Calculated properties

We ran r²SCAN+SOC on orthorhombic Ba<sub>2</sub>SrCl<sub>6</sub> (Immm) and found that its formation energy from the elements is -2.91 eV per atom.
When tetragonal Ca<sub>2</sub>AgCu<sub>4</sub>As<sub>3</sub> (P-4m2) is calculated with r²SCAN+D4, the average DOS within approximately ±0.4 eV of the Fermi level is 0.283 states/eV per atom.
Measurements on Cs2PuO2Cl4 (C2/m) find a volume of 28.58 Å³/atom (100 K, diffraction). When monoclinic cesium plutonyl chloride (C2/m) is calculated with PBEsol, the volume is 29.8 A^3/atom.
When Fe on the Mn site in hexagonal Mn<sub>3</sub>Co (P6<sub>3</sub>/mmc) (sublattice concentration 1/18) is calculated with r2SCAN, the unit-cell parameter a is 4.914 angstrom, the c lattice constant is 3.904 angstrom, the average distance from the dopant site to its 12 nearest neighbors is 2.426 angstrom and the relative change in volume per atom is -0.228 %.
We ran r²SCAN+rVV10 on a free-standing 2D crystal of monoclinic ordered Hf<sub>0.5</sub>Ti<sub>0.5</sub>Se<sub>2</sub> (C2/m) (layer number N = 1) and found that its ionization potential is 5.59 eV.
When S on the O site (site 8 of 8) in monoclinic ordered Hf<sub>0.5</sub>Ti<sub>0.5</sub>SiO<sub>4</sub> (Pm) (sublattice concentration 1/32) is calculated with r²SCAN+D3(BJ)-ATM, the substitutional energy is 4.90 eV.
When the (101) tetragonal NbAu<sub>2</sub>Zn<sub>3</sub> surface (P4/mmm) (5.5 Å thick film) is calculated with MACE-MPA-0 (machine-learned potential), the γ<sub>surf</sub> is 1.05 J m⁻².
When tetragonal BaPtAl<sub>6</sub> (P4/mmm) is calculated with PBEsol, the average DOS within approximately ±0.4 eV of the Fermi level is 0.310 states/eV per atom.
We ran HSE06 on the (110) tetragonal Sr<sub>2</sub>CaMg<sub>3</sub> surface (P4/mmm) (5.7 Å thick film) (remark: doubtful: it includes the strain energy of another functional's geometry) and found that its γ<sub>surf</sub> is 0.49 J m⁻².
When neutral Se on the Mo site (site 1 of 3) in monoclinic NbMo<sub>3</sub>S<sub>2</sub>Se<sub>6</sub> (Cm) (24-atom supercell, referenced to the pure elements) is calculated with rev-vdW-DF2, the formation energy is 5.00 eV.
When NdNi₂Sb₂ (No. 129) is calculated with PBEsol+SOC, the average DOS within approximately ±0.2 eV of the Fermi level is 1.648 states/eV per atom, the largest atomic spin magnetic moment is 3.057 μB and the largest single-atom μ<sub>orb</sub> (magnitude) is 2.856 μB.
When Si on the Ge site in orthorhombic Ca<sub>2</sub>GeS<sub>4</sub> (Ama2) (sublattice concentration 1/4) is calculated with r2SCAN, the unit-cell parameter a is 9.526 angstrom, the lattice constant b is 9.902 angstrom, the c lattice constant is 6.866 angstrom, the average distance from the dopant site to its 4 nearest neighbors is 2.134 angstrom and the relative change in volume per atom is -0.583 %.
When orthorhombic Fe<sub>5</sub>CoAl<sub>6</sub> (Cmmm) is calculated with r2SCAN, the unit-cell parameter a is 4.047 angstrom, the lattice constant b is 12.04 angstrom, the c lattice constant is 5.851 angstrom, the density is 5.826 g/cm³, the ⟨d<sub>NN</sub>⟩ is 2.432 angstrom and the mean interatomic distance between iron and its 8 nearest neighbouring atoms is 2.504 angstrom.
When P on the N site (next to 2 Hf and 4 Y) in tetragonal Y<sub>4</sub>HfN<sub>5</sub> (I4/m) (sublattice concentration 1/15) is calculated with PBEsol, the average DOS within approximately ±0.4 eV of the Fermi level is 0.142 states/eV per atom.
When a (11-20)-oriented film of radium oxide (around 12 angstroms thick, outermost radium swapped out for strontium) is calculated with HSE06, the calculated bandgap energy is 2.46 eV.
When orthorhombic ordered Mg<sub>0.4</sub>Hg<sub>0.2</sub>Zn<sub>0.4</sub>Te (Imm2) is calculated with PET-MAD-S 1.6 (machine-learned potential), the lowest zone-centre optic mode frequency (negative when imaginary) is 27.81 1/cm.
We ran HSE06 on the (110) monoclinic Pb<sub>6</sub>S<sub>5</sub>Te surface (P2/m) (11.0 Å thick film) and found that its γ<sub>surf</sub> is 0.31 J m⁻².
We ran r²SCAN+D3(BJ) on a free-standing 2D crystal of monoclinic CuSe<sub>2</sub>Cl (P2<sub>1</sub>/c) (layer number N = 1) and found that its directionally averaged hole effective mass (harmonic mean) is 0.874 m₀.
We ran r2SCAN on orthorhombic Ba<sub>4</sub>MnCuSi<sub>6</sub> (Fmm2) (remark: not the ground state) and found that its average DOS within approximately ±0.4 eV of the Fermi level is 0.423 states/eV per atom, its spin polarisation of the electronic states near the Fermi level is -24.36 %, its largest atomic spin magnetic moment is 4.047 μB and its mixing energy relative to Ba<sub>2</sub>CuSi<sub>3</sub> and Ba<sub>2</sub>MnSi<sub>3</sub> in the Fmmm structure is 7.082 meV/atom.
When Fr₂ThI₆ (No. 164) is calculated with rev-vdW-DF2 (remark: doubtful), the directionally averaged hole effective mass (harmonic mean) is 1.233 m₀.
When FeTaNbO6 (Cm) is calculated with LDA (remark: doubtful: it includes the strain energy of another functional's geometry), the mixing energy relative to FeNb<sub>2</sub>O<sub>6</sub> and FeTa<sub>2</sub>O<sub>6</sub> in the C2/m structure is -0.822 meV/atom.
We ran SG4 on monoclinic Y<sub>3</sub>Sc<sub>7</sub> (C2/m) and found that its average DOS within approximately ±0.2 eV of the Fermi level is 1.926 states/eV per atom.
When orthorhombic ordered Ga<sub>0.875</sub>Al<sub>0.125</sub>As (Fmm2) is calculated with PBEsol, the calculated largest E<sub>g</sub> near the Fermi energy is 0.606 eV and the calculated energy gap between occupied and unoccupied states is 0.606 eV.
We ran HSE06 on tetragonal ordered Ta<sub>0.75</sub>Nb<sub>0.25</sub>Zn (I4mm) and found that its volume is 17.0 A^3/atom.
When the (010) surface of Rb2CaSn2Se4 (C2/m) (8.3 Å film) is calculated with mBEEF (remark: doubtful: it includes the strain energy of another functional's geometry), the γ<sub>surf</sub> is 0.27 J m⁻².
When Sc2Ir3Zn (P-3m1) is calculated with r2SCAN, the unit-cell parameter a is 4.458 angstrom, the c lattice constant is 5.397 angstrom, the density is 13.09 g/cm³, the ⟨d<sub>NN</sub>⟩ is 2.664 angstrom and the shortest nearest-neighbor distance is 2.646 angstrom.
We ran PBEsol on the (100) monoclinic Sc<sub>2</sub>Cu<sub>2</sub>Zn<sub>3</sub> surface (C2/m) (12.5 Å thick film) and found that its average DOS within approximately ±0.2 eV of the Fermi level is 0.730 states/eV per atom.
When hexagonal Y<sub>3</sub>Cu<sub>2</sub>In<sub>3</sub> (P-62m) is calculated with r2SCAN, the volume is 22.9 A^3/atom.
When the (100) orthorhombic NiSn<sub>2</sub> surface (Pnma) (10.1 Å thick film) is calculated with r2SCAN, the γ<sub>surf</sub> is 0.84 J m⁻².
We ran HSE06 on the neutral Al vacancy in trigonal Hf<sub>3</sub>RhCo<sub>2</sub>Al<sub>3</sub> (P31m) (27-atom host supercell) and found that its average DOS within approximately ±0.4 eV of the Fermi level is 0.429 states/eV per atom.
We ran PET-OMat-S (machine-learned potential) on neutral Au on the La site in tetragonal Ba<sub>3</sub>LaAu<sub>4</sub> (P4/mmm) (32-atom supercell, referenced to the pure elements) and found that its formation energy is 1.27 eV.
We ran optB86b-vdW on D024 TiPd<sub>3</sub> (P6<sub>3</sub>/mmc) and found that its average DOS within approximately ±0.4 eV of the Fermi level is 0.538 states/eV per atom.